{"compound": "ordered Sc0.25Ga0.25Al0.5N", "space_group": "No. 111", "method": "DFT-r2SCAN", "computed smallest direct gap [eV]": 3.893}
{"compound": "T′-La2CuO4", "space_group": "I4/mmm", "method": "WC", "remark": "doubtful", "density of states within about 0.2 eV of the Fermi level [states/eV per atom]": 0.117}
{"compound": "H2MnFeO4", "space_group": "No. 26", "method": "DFT-r2SCAN", "magnetic moment [μB/atom]": 0.12}
{"compound": "Cu2Co3Pt", "space_group": "Cmmm", "method": "revPBE", "density of states within about 0.2 eV of the Fermi level [states/eV per atom]": 1.236, "spin polarisation near the Fermi level [%]": -69.93, "largest spin moment on one atom [μB]": 1.668}
{"compound": "SiC", "space_group": "Cm", "method": "DFT-PBEsol", "volume [Å³/atom]": 10.4, "measured": "SiC (24-layer polytype, R3m): volume = 10.37 Å³/atom (diffraction)"}
{"compound": "BaSrNb2O6", "space_group": "Fm-3m", "method": "MACE-MPA-0 (machine-learned potential)", "volume [Å³/atom]": 13.9}
{"compound": "ordered Hg0.75Zn0.25S0.75Se0.25", "space_group": "No. 6", "system": "fixed Cd3ZnS3Se cell", "method": "PBE0", "computed band gap [eV]": 1.65}
{"compound": "rh-In2O3", "system": "ε_[0001] = -1.5%, uniaxial", "method": "DFT-PBEsol", "energy relative to the unstrained cell [meV/atom]": 1.427, "uniaxial stress, positive in tension [GPa]": -2.234}